| formula | symmetry | system | theory | remark | calculated energy band gap [eV] | experiment |
|---|---|---|---|---|---|---|
| InAlO3 | R32 | - | PBEsol | - | 2.53 | - |
| FeCr2S2Se2 | C2/m | -1.6% biaxial strain in the (001) plane | vdW-DF-C09 | - | 0.00 | - |
| SiGe | R3m | - | GW (G0W0 from PBE) | - | 0.90 | Si0.5Ge0.5 (alloy, amorphous): optical gap = 1.43 eV (film, hydrogenated a-Si,Ge:H, about 50 at.% Ge, magnetron sputtered, Tauc plot) |
| InYAlN3 | Cm | - | SCAN | - | 1.58 | - |
| IrIn | Pm-3m | +2% equibiaxial strain in (001) | AM05 | - | 0.00 | - |
| Ca2HfZrO6 | P4/mmm | - | PBEsol | - | 3.42 | - |
| HfZr2TiN4 | Pmm2 | ordered Pmm2 structure with 62% unlike-atom pairs | LDA | - | 0.00 | - |
| Ba2YNbO6 | Fm-3m | +3.6% shear strain between [110] and [001] | HSE06@PBE | - | 4.77 | unstrained Ba2YNbO6 (Fm-3m): band gap = 3.8 eV (powder, diffuse reflectance) |
| HgO | Imm2 | - | PBE0 | doubtful: the step to a band edge, which was taken from another method's bands, may not hold here | 1.17 | HgO (Pnma): band gap = 2.19 eV (powder, photoconductivity) |
| ordered Ge0.1875Si0.8125 | Cm | -1.6% equibiaxial strain in (001) | HSE06@PBE | - | 0.98 | - |
| Mg2SbBr | R3m | - | LDA | - | 0.00 | - |
| NiO8Cl2 | - | sheet | HSEsol | - | 5.35 | - |
| GeSb2Te4 | - | sheet | LDA | - | 0.35 | - |
| HfSnO4 | Cmmm | under uniaxial strain of -2.4% in the [001] direction | HSE06@PBE | - | 4.29 | - |
| LiMgAuSn | F-43m | on the lattice of LiMgPdSn | PBE | - | 0.00 | - |
| tetragonal HfO2 | - | +1.6% equibiaxial strain in (001) | r2SCAN | - | 4.53 | unstrained HfO2 (phase not stated): band gap = 5.8 eV |